Computed values

With r²SCAN, we obtain for tetragonal CoHf4P (I422, tetragonal) an electronic density of states near the Fermi level (within about 0.2 eV) of 0.863 states/eV per atom, a direction-averaged Drude plasma frequency of 2.385 eV, an ab-plane unscreened plasma frequency of 2.180 eV, a Drude plasma energy ħω_p along the c axis of 2.750 eV, an orientation-averaged ρλ product of 19.92 10⁻¹⁶ Ω m² and an in-plane ρ0 × λ (⊥ c) of 22.03 10⁻¹⁶ Ω m².

Calculations on CoPd7 (Fm-3m) with HSE yield a calculated VBM–CBM gap of 0.0 eV.

Calculations on rhombohedral In7AsSb6 (R3m, rhombohedral) with r²SCAN yield a formation energy per atom of -0.3 eV atom⁻¹.

Calculations on hexagonal Ag3Zn2Sr (P6/mmm, hexagonal) (with the lattice vectors of SrMg2Ag3) with r²SCAN yield an average nearest-neighbor distance of 2.919 Å and a mean distance d_avg of the 6 nearest atoms from the Zn site of 2.816 Å.

With EAM (force field), we obtain for tetragonal Cu5Ag (P4/mmm, tetragonal) (pressure: 10 GPa) a volume per atom of 12 Å³/atom.

With r2SCAN+D3(BJ), we obtain for tetragonal Ca4AsSbO (I4mm, tetragonal) ((100) in-plane biaxial strain of +0.8%) a calculated Eg (direct) of 1.631 eV.

Calculations on trigonal TiAs2O6Br2 (P-3, trigonal) with evGW0@r2SCAN (remark: doubtful: the cells may differ in a second way, such as a distortion that only some of them made, so their differences needn't come from the stated change) yield a calculated VBM–CBM gap of 4.3 eV.

With SG4, we obtain for tetragonal MgInZr2 (P4/mmm, tetragonal) (with the lattice vectors of Zr2InAl) an electronic density of states near the Fermi level (within about 0.2 eV) of 0.847 states/eV per atom and a mean Fermi velocity ⟨vF⟩ of 3.268 10⁵ m/s.

Calculations on monoclinic ZnMg2O3 (Cc, monoclinic) ((001) in-plane biaxial strain of +1.2%) with HSE yield a calculated VBM–CBM gap of 4.0 eV.

Calculations on monoclinic ZnMgCdSSe2 (Cc, monoclinic) (+0.75% axial strain in the [010] direction) with r²SCAN yield a unit-cell edge length a of 7.116 Å, a lattice constant b of 12.42 Å, a cell parameter along the c axis of 7.104 Å, a density of 4.388 g/cm³, an average nearest-neighbor distance of 2.435 Å and a minimum first-shell distance around Zn of 2.341 Å.

Calculations on trigonal Au9VNb2 (P-3m1, trigonal) with HSE yield a net magnetic moment μ of 0.8 μ_B/atom.

With optB88-vdW, we obtain for MoW3 (Immm) (remark: without LO-TO splitting) an ω_max(Γ) of 245 cm⁻¹.

With LDA, we obtain for KTlS (P21/m) a volume per atom of 29 Å³/atom.

Calculations on LiNbO3-type SnZnO3 with r²SCAN yield a formation energy per atom of -1.7 eV atom⁻¹.

With GGA-PBEsol, we obtain for orthorhombic AlCoF5 (Immm, orthorhombic) a minimum optical phonon frequency ω_min at the Γ point (imaginary modes negative) of 38.70 cm⁻¹.

Calculations on tetragonal Al2InZr (P4/mmm, tetragonal) with GGA-PBEsol (remark: without LO-TO splitting) yield an ω_max(Γ) of 293 cm⁻¹.

Calculations on rhombohedral AuK2Cs3Sb2 (R-3m, rhombohedral) ((0001) in-plane biaxial strain of -1.2%) with RS-DDH yield a calculated VBM–CBM gap of 1.9 eV.

Calculations on hexagonal Xe (P63/mmc, hexagonal) (pressure: 3 GPa) with HSE06+D3 yield a calculated Eg (direct) of 7.612 eV. In experiments on Xe (Fm-3m) at ambient pressure, the band gap is 9.3 eV (6 K, Wannier fit to the exciton series in reflectivity).

Calculations on trigonal MgRaPH (P3m1, trigonal) with DD-r2SCANH yield a calculated Eg (direct) of 3.465 eV.

With HISS+SOC, we obtain for rhombohedral ZnNiAgSr (R3m, rhombohedral) an electronic density of states near the Fermi level (within about 0.2 eV) of 0.372 states/eV per atom and a mean Fermi velocity ⟨vF⟩ of 7.214 10⁵ m/s.

Calculations on monoclinic AlGaCu2Te2Se2 (C2, monoclinic) with MACE-MPA-0 (machine-learned potential) yield a bulk modulus B0 of 51 GPa.

With PET-OMat-S (machine-learned potential), we obtain for hexagonal ZnBaGe (P-6m2, hexagonal) a minimum optical phonon frequency ω_min at the Γ point (imaginary modes negative) of 82.08 cm⁻¹.

Calculations on trigonal HfZnN2 (P3m1, trigonal) (+3% axial strain in the [0001] direction) with rev-vdW-DF2 yield a calculated VBM–CBM gap of 2.1 eV.

With PET-MAD-S 1.6 (machine-learned potential), we obtain for orthorhombic RuMo (Pmmn, orthorhombic) a formation energy per atom of 0.1 eV atom⁻¹.